DFT results

1. rhombohedral gallium(II) sulfide (space group No. 166): HSE06@PBE calculated direct gap E<sub>g</sub>,dir 2.350 eV [experiment: GaS (3-layer polytype, R-3m): band gap = 2.55 eV (film, room-temperature photoluminescence)]
2. rhombohedral lanthanum aluminate (space group No. 167), uniaxial [0001] strain of +2%: PBE calculated direct gap E<sub>g</sub>,dir 4.057 eV [experiment: unstrained LaAlO3 (R-3c): band gap = 5.6 eV (single crystal, optical measurement)]
3. trigonal ordered Zr<sub>0.5</sub>Ti<sub>0.5</sub>S<sub>2</sub> (space group No. 164), +1.2% isotropic strain within the (0001) plane: PBE+D3(BJ) (remark: doubtful: the gap is so narrow that the bands may be crossed or inverted) calculated direct gap E<sub>g</sub>,dir 0.234 eV
4. tetragonal Zn<sub>4</sub>GeSiO<sub>8</sub> (space group No. 82): LAK calculated direct gap E<sub>g</sub>,dir 3.241 eV